compound & symmetry & method & result & observed \\
\hline
gamma-caesium lead iodide & - & BEEF-vdW & a-axis lattice constant 9.234 Å; b-axis lattice constant 12.803 Å; lattice parameter c 8.752 Å & a = 10.45, b = 4.796, c = 17.76 Å (single crystal, 295 K, single-crystal X-ray diffraction, on the paper's own axes) \\
pyrite-type NiS2 & Pa-3 & vdW-DF-cx & enthalpy of formation -0.37 eV atom⁻¹ & formation enthalpy = -131.4 kJ/mol (298 K) \\
EuSe$_2$ (europium diselenide) & I4/mcm & r2SCAN+D4 & magnetic moment 2.33 μB per atom & saturation moment per atom = 2.333 μB (tetragonal, single crystal, in a saturating field, 2 K, isothermal magnetisation) \\
laurite (ruthenium disulphide) & - & optB88-vdW & a-axis lattice constant 5.675 Å & a = 5.6 Å (pyrite, 298 K, X-ray diffraction) \\